Ag2 Ba1 C2 O6 in P-3
functional: rev-vdW-DF2
ΔE<sub>f</sub>: -1.47 eV/atom

Se4 Sr1 in C2/c
functional: DFT-r2SCAN
remark: doubtful: it includes the strain energy of another functional's geometry
ΔE<sub>f</sub>: -0.78 eV/atom

Rb4In4Po3Te in Cm
functional: DFT-PBEsol
ΔE<sub>f</sub>: -0.55 eV/atom

Cu3CoPtNi in P4mm
functional: DFT-r2SCAN
remark: doubtful: it includes the strain energy of another functional's geometry
ΔE<sub>f</sub>: 0.06 eV/atom

Mg2LaRh in Cmcm
functional: optB86b-vdW
remark: doubtful: it includes the strain energy of another functional's geometry
ΔE<sub>f</sub>: -0.45 eV/atom

Mn6 N2 Si1 Zn1 in P4/mmm
functional: DFT-r2SCAN
remark: doubtful
ΔE<sub>f</sub>: -0.33 eV/atom

CsRb2TcO4 in I-4
functional: DFT-r2SCAN
remark: doubtful: two programs disagree under PBEsol
ΔE<sub>f</sub>: -1.72 eV/atom

In1 Zr5 in Cmmm
functional: MACE-MPA-0 (machine-learned potential)
ΔE<sub>f</sub>: -0.15 eV/atom

Bi3 Ga1 Se2 Te4 in Imm2
functional: DFT-PBEsol
ΔE<sub>f</sub>: -0.10 eV/atom

Cu2 Hg2 S3 Te1 in Cm
functional: PET-OMAD-S (machine-learned potential)
ΔE<sub>f</sub>: -0.13 eV/atom

Rb2ZnH4 in I4/mmm
functional: DFT-PBEsol
ΔE<sub>f</sub>: -0.14 eV/atom

Al5 Co1 Ir1 Ta1 in Pmm2
functional: DFT-r2SCAN
ΔE<sub>f</sub>: -0.41 eV/atom

Fe2 Ni3 Pt5 in C2/m
functional: BEEF-vdW
remark: doubtful: it includes the strain energy of another functional's geometry
ΔE<sub>f</sub>: -0.10 eV/atom

Cu1 In1 S2 in R-3m
functional: MACE-MPA-0+D3(BJ) (machine-learned potential)
ΔE<sub>f</sub>: -0.42 eV/atom
experiment: Cu1 In1 S2 (I-42d): formation enthalpy = -221.7 kJ/mol, or -0.5744 eV/atom

zinc polonide in Fm-3m
functional: r2SCAN+SOC
ΔE<sub>f</sub>: 0.00 eV/atom

Al2 B3 N3 P2 in I-4m2
functional: PET-OMat-S (machine-learned potential)
ΔE<sub>f</sub>: -0.42 eV/atom

Ir1 Ru3 Si5 W1 in P4mm
functional: vdW-DF-cx
remark: doubtful: it includes the strain energy of another functional's geometry
ΔE<sub>f</sub>: -0.43 eV/atom

MnRu5Al4 in P4/mmm
functional: MACE-MPA-0 (machine-learned potential)
ΔE<sub>f</sub>: -0.57 eV/atom

Cd2 O6 Sn3 Zn1 in P4mm
functional: DFT (LDA)
remark: doubtful: it includes the strain energy of another functional's geometry
ΔE<sub>f</sub>: -1.07 eV/atom

B6 In1 N4 Sb3 in Imm2
functional: DFT-PBEsol
ΔE<sub>f</sub>: 0.51 eV/atom

Bi1 Ni1 Pt6 in P4/mmm
functional: AM05
remark: doubtful: it includes the strain energy of another functional's geometry
ΔE<sub>f</sub>: -0.01 eV/atom

O1 Pb2 Se1 in P4/nmm
functional: DFT-r2SCAN
ΔE<sub>f</sub>: -0.79 eV/atom

Zr<sub>2</sub>GaC MAX phase
functional: MS-PBEl
remark: doubtful: it includes the strain energy of another functional's geometry
ΔE<sub>f</sub>: -0.81 eV/atom

Ca4Sn3O10 in I4/mmm
functional: DFT-PBEsol
ΔE<sub>f</sub>: -2.24 eV/atom

Ba1 F1 Ga1 Si1 in P4/nmm
functional: PET-MAD-S 1.6 (machine-learned potential)
ΔE<sub>f</sub>: -1.78 eV/atom

Fe1 Mn1 Ni4 Pd2 in P4/mmm
functional: DFT-PBEsol
ΔE<sub>f</sub>: -0.08 eV/atom

Cu1 Mg1 Sc1 Zn1 in P-43m
functional: PET-MAD-S 1.6 (machine-learned potential)
ΔE<sub>f</sub>: -0.24 eV/atom

La1 O2 in P4<sub>2</sub>/mnm
functional: PBEsol+D3(BJ)
remark: doubtful: it includes the strain energy of another functional's geometry
ΔE<sub>f</sub>: -2.54 eV/atom

Ir1 Pt8 in I4/mmm
functional: SCAN+rVV10
remark: doubtful: it includes the strain energy of another functional's geometry
ΔE<sub>f</sub>: 0.05 eV/atom

Al4 C1 N2 Se1 in I-42m
functional: MS2
ΔE<sub>f</sub>: -0.79 eV/atom

FeIrZn4 in C2/m
functional: DFT-HSE06
ΔE<sub>f</sub>: -0.20 eV/atom

cadmium indate in P-42m
functional: DFT-HSE06
ΔE<sub>f</sub>: -1.26 eV/atom